Q: What does PBE+D3(BJ) give for the (11-20) surface of rhombohedral NaSbSeTe (R3m) (10.6 Å film)?
A: The electron affinity is 3.79 eV.

Task: estimate the r²SCAN+rVV10 result for Si substituting for Ga (site 2 of 2) in GaAlAs2 (Cm) (1 in 9).
Answer: substitution energy 1.81 eV

Q: What does DFT (PBEsol) give for the (100) surface of GeSiO4 (Pmn21) (5.5 Å film)?
A: The ionization potential is 8.02 eV.

Task: estimate the DFT (PBEsol) result for the (001) surface of tetragonal LiFeO2 (I4_1/amd) (6.1 Å film).
Answer: work function 4.52 eV

Q: What does DFT-LDA give for an indium-on-germanium substitution (site 1 of 2) in tetragonal YGe2NbO8 (I-4) (1 in 4)?
A: The net spin moment of the cell is 0.999 μB and the largest spin moment on one atom is 0.081 μB.

Q: What does HSE06@PBE give for the (010) surface of HfZrO4 (Pmmn) (5.4 Å film)?
A: The theoretical band gap is 4.33 eV.

Experiment gives Hf3Ni2Si3 (Cmcm) a = 3.831, b = 9.862, c = 13.003 Å (diffraction, on the paper's own axes).
Q: What does DFT (PBEsol) give for Hf3Ni2Si3 (Cmcm)?
A: The lattice constant a is 3.811 Å, the lattice constant b is 9.750 Å and the lattice constant c is 12.81 Å.

Task: estimate the DFT (PBE) result for a neutral vacancy on the silicon sublattice in zinc blende SiSn (32-atom cell) (remark: doubtful: the moment doesn't fit the electron count, so bands are partly filled on this k-mesh).
Answer: net spin moment of the cell 0.664 μB and largest spin moment on one atom 0.075 μB

Q: What does PET-MAD-S 1.6+D3(BJ) (machine-learned potential) give for a nanosheet of hexagonal SnO2 (P6_3mc) (3 layers)?
A: The cleavage energy is 0.36 J/m2.

Q: What does DFT-LDA give for a phosphorus-on-carbon substitution in rhombohedral Ti2CN (R-3m) (1 in 7)?
A: The substitution energy is 1.61 eV.

Task: estimate the DFT (PBE) result for the (10-10) surface of hexagonal GaNbC2 (P6_3mc) (14.9 Å film).
Answer: electron affinity 3.42 eV

Task: estimate the DFT (PBEsol) result for the (010) surface of monoclinic Ni3Te2 (P2_1/m) (5.6 Å film).
Answer: mean distance to the nearest neighbour 2.395 Å, distance between the film's outermost nuclei 4.309 Å and shortest distance between two atoms 2.316 Å

Task: estimate the DFT (PBEsol) result for the (10-10) surface of rhombohedral SrAg4Sb2 (R-3m) (4.1 Å film).
Answer: theoretical band gap 0.00 eV

Q: What does DFT (PBEsol) give for Se substituting for I in a sheet of In2SbI (11.1% Se)?
A: The theoretical widest gap near the Fermi level is 0.523 eV and the theoretical gap between filled and empty levels is 0.000 eV.

Q: What does SevenNet-l3i5 (machine-learned potential) give for monoclinic NbW2Mo2 (Cm)?
A: The formation energy is -0.09 eV/atom.

Task: estimate the r2SCAN meta-GGA result for a film, in (101) orientation, of CoSn2 (about 8 Å thick, with Si for the outermost Sn).
Answer: density of states within about 0.2 eV of the Fermi level 0.656 states/eV per atom

Q: What does MACE-MPA-0 (machine-learned potential) give for MnCoNi2B2 (Fmm2)?
A: The volume is 8.8 Å³/atom.

Task: estimate the GW (G₀W₀@PBEsol) result for orthorhombic WMo3S8 (Pmm2).
Answer: theoretical band gap 1.26 eV

Task: estimate the r2SCAN meta-GGA result for a gallium-on-silicon substitution (site 4 of 5) in trigonal Ge7Si5 (P3m1) (1 in 15).
Answer: substitution energy 0.24 eV

Q: What does rev-vdW-DF2 give for a bismuth-on-germanium substitution in rhombohedral GeSb2Se2Te2 (R3m) (1 in 4)?
A: The lattice constant a is 4.194 Å, the lattice constant c is 39.84 Å, the mean distance from the doped site to its 3 nearest neighbours is 2.877 Å and the change in volume per atom is 2.224 %.

Q: What does DFT (PBE) give for a nanosheet of SnGeO4?
A: The electron affinity is 5.84 eV.

Q: What does DFT (PBE) give for a neutral interstitial hydrogen atom in monoclinic Ga4AlSb5 (Cm) (30-atom cell, from the pure elements) (remark: doubtful)?
A: The formation energy is 1.28 eV.

Experiment gives SiO2 (amorphous, fused silica) a band gap of 9.0 eV (298 K).
Q: What does DFT-LDA give for alpha-cristobalite SiO2 (P4_12_12)?
A: The theoretical widest gap near the Fermi level is 6.595 eV and the theoretical gap between filled and empty levels is 6.595 eV.

Task: estimate the DFT (PBEsol) result for the (11-20) surface of MgZn4S5 (R3m) (7.8 Å film) (remark: doubtful: it includes the strain energy of another functional's geometry).
Answer: surface energy 0.51 J/m2

Task: estimate the DFT (PBE) result for a neutral Si-on-Nb antisite in NbSiC2 (P63mc) (32-atom cell, from the pure elements).
Answer: formation energy -0.11 eV

Task: estimate the DFT-LDA result for a phosphorus-on-tellurium substitution in trigonal Sn2S3Te (P3m1) (1 in 4).
Answer: density of states within about 0.4 eV of the Fermi level 0.215 states/eV per atom

Q: What does vdW-DF2 give for the (100) surface of AgCuIn4 (I422) (10.3 Å film) (remark: doubtful: it includes the strain energy of another functional's geometry)?
A: The surface energy is 0.32 J/m2.

Q: What does DFT (PBEsol) give for the (11-20) surface of rhombohedral MnZnTe2 (R3m) (4.3 Å film) (remark: not the ground state)?
A: The largest spin moment on one atom is 4.268 μB.

Task: estimate the DFT (PBE) result for a fluorine-on-oxygen substitution in columbite TiO2 (1 in 16).
Answer: lattice constant a 4.595 Å, lattice constant b 5.584 Å, lattice constant c 4.971 Å, mean distance from the doped site to its 3 nearest neighbours 2.139 Å and change in volume per atom 1.252 %

Task: estimate the vdW-DF-cx result for a nitrogen-on-oxygen substitution in tetragonal ZnO (I4/mmm) (under -0.8% of biaxial strain in the (001) plane, 1 in 16) (remark: doubtful: the moment doesn't fit the electron count, so bands are partly filled on this k-mesh).
Answer: net spin moment of the cell 0.757 μB and largest spin moment on one atom 0.230 μB

Task: estimate the rSCAN result for a germanium-on-silicon substitution in D88 Ti5Si3 (16.7% Ge).
Answer: density of states within about 0.4 eV of the Fermi level 0.631 states/eV per atom

Q: What does HSEsol give for a nanosheet of GaS?
A: The electron affinity is 3.57 eV.